DFT results

1. Cd2TeSO8 in P-4m2, tetragonal: DFT-HSE06 calculated minimum direct energy gap 4.030 eV
2. tetragonal scheelite BiVO4 in I41/a, +1.6% biaxial strain in the (001) plane, other dimensions held: DFT-HSE06 calculated minimum direct energy gap 3.577 eV, directionally averaged hole effective mass (harmonic mean) 1.105 m0, strain-induced change in total energy 6.652 meV atom⁻¹, average of the two in-plane principal stresses (tension taken as positive) 5.056 GPa
3. ZrLiCsF6 in P312, trigonal, +1.5% (0001) biaxial strain: DFT-HSE06 calculated minimum direct energy gap 9.161 eV, directionally averaged hole effective mass (harmonic mean) 2.379 m0, strain-induced change in total energy 0.816 meV atom⁻¹, average of the two in-plane principal stresses (tension taken as positive) 0.689 GPa
4. stannite ZnAg2SiSe4 in I-42m, tetragonal: DFT-HSE06 calculated minimum direct energy gap 1.495 eV
5. barium zirconium oxide in I4/mcm, tetragonal, strained +6.75% in shear between [110] and [001]: DFT-PBEsol calculated minimum direct energy gap 2.892 eV; vs experiment: unstrained BaZrO3 (cubic perovskite, Pm-3m): smallest direct gap 5.3 eV (Γ-Γ)
6. Ti3HfSi2C6 in P3m1, trigonal, +0.8% strain applied along the [11-20] axis: DFT-HSE06 calculated minimum direct energy gap 1.465 eV
7. AgLi2AsI6 in R-3, rhombohedral, at a pressure of 4 GPa: B3PW91 calculated minimum direct energy gap 3.080 eV
8. InCd2LiTe4 in I-42m, tetragonal: DFT-HSE06 calculated minimum direct energy gap 2.004 eV, directionally averaged hole effective mass (harmonic mean) 0.302 m0
9. C6Cl2N2S4 in P21/c, monoclinic, at a pressure of 2 GPa: GAM calculated minimum direct energy gap 0.856 eV
10. mercury(II) sulfide in Pnma, orthorhombic: HSE06+D3 calculated minimum direct energy gap 3.160 eV, directionally averaged hole effective mass (harmonic mean) 0.782 m0; vs experiment: HgS (P3221): band gap 2.0 eV
11. Cd3PbTe4 in R3m, rhombohedral: DFT-HSE06 calculated minimum direct energy gap 1.728 eV
12. SrPbPBr in R3m, rhombohedral, +1.5% strain applied along the [1-100] axis: DD-r2SCANH calculated minimum direct energy gap 2.234 eV
13. MgSnPb3Te5 in R3m, rhombohedral, -3% strain applied along the [11-20] axis: DFT-HSE06 calculated minimum direct energy gap 1.103 eV
14. LiRbH2Br2Cl2 in C2, monoclinic, +1.2% strain applied along the [010] axis: HSEsol calculated minimum direct energy gap 5.578 eV
15. BiBa2KO5 in Immm, orthorhombic, (010) biaxial strain, ε∥ = -1.5%, ε⊥ = 0: DFT-HSE06 calculated minimum direct energy gap 3.303 eV, strain-induced change in total energy 5.731 meV atom⁻¹, average of the two in-plane principal stresses (tension taken as positive) -3.389 GPa
16. Ge2SiN4 in I-42d, tetragonal, +1% strain applied along the [001] axis: evGW0@PBEsol calculated minimum direct energy gap 4.633 eV, median photon energy hν for optical transitions 10.90 eV
17. Al2InSc4N7 in R-3m, rhombohedral: DFT-HSE06 calculated minimum direct energy gap 2.773 eV
18. WMo3Se8 in P-6m2, -1% biaxial strain in the (0001) plane: DFT (LDA) calculated minimum direct energy gap 1.477 eV
19. AlGa4BAs6 in P3m1, trigonal, -1% (11-20) biaxial strain: r2SCAN0 calculated minimum direct energy gap 1.484 eV
20. C23H6F10O2S2 in P-1, triclinic: HSE06+D3(BJ) calculated minimum direct energy gap 2.026 eV
21. GaAlN2 in P3m1, trigonal: vdW-DF calculated minimum direct energy gap 2.777 eV
22. γ-trigermanium tetranitride, -1.6% (110) biaxial strain: DFT-HSE06 calculated minimum direct energy gap 3.471 eV, median photon energy hν for optical transitions 10.06 eV, strain-induced change in total energy 10.20 meV atom⁻¹, average of the two in-plane principal stresses (tension taken as positive) -10.46 GPa
23. α-WLa2O6: DFT-HSE06 calculated minimum direct energy gap 4.367 eV, directionally averaged hole effective mass (harmonic mean) 2.461 m0
24. MgLi2Br4 in Cmmm, orthorhombic, +0.8% strain applied along the [010] axis: DFT-HSE06 calculated minimum direct energy gap 5.838 eV, strain-induced change in total energy 0.119 meV atom⁻¹, stress along the uniaxial loading direction (positive for tension) 0.204 GPa
25. SnGeSTe in Pm, monoclinic, -3% strain applied along the [010] axis: r2SCAN+rVV10 calculated minimum direct energy gap 0.985 eV
26. TlAg2RbSe2 in P-3m1, trigonal: DFT-HSE06 calculated minimum direct energy gap 0.925 eV, directionally averaged hole effective mass (harmonic mean) 0.573 m0
27. C2N2Te2 in P212121, orthorhombic, at a pressure of 2 GPa: RS-DDH calculated minimum direct energy gap 3.476 eV
28. CsCdCoH6 in P312, at 3 GPa: DFT-HSE06 calculated minimum direct energy gap 4.185 eV, directionally averaged hole effective mass (harmonic mean) 0.699 m0
29. C24H28N2O4 in C2/c: SCC-DFTB+LJ (tight binding) calculated minimum direct energy gap 2.076 eV
30. CdHg2SeTe2 in P3m1, trigonal: PBE0 calculated minimum direct energy gap 0.701 eV
31. rock-salt stannous telluride in Fm-3m, cubic, +1% strain applied along the [111] axis: mBJ calculated minimum direct energy gap 0.272 eV; vs experiment: unstrained SnTe (rock salt, Fm-3m): band gap 0.18 eV
32. rocksaline MoMgN2, -1.5% (0001) biaxial strain: GW (G0W0@PBEsol) calculated minimum direct energy gap 2.307 eV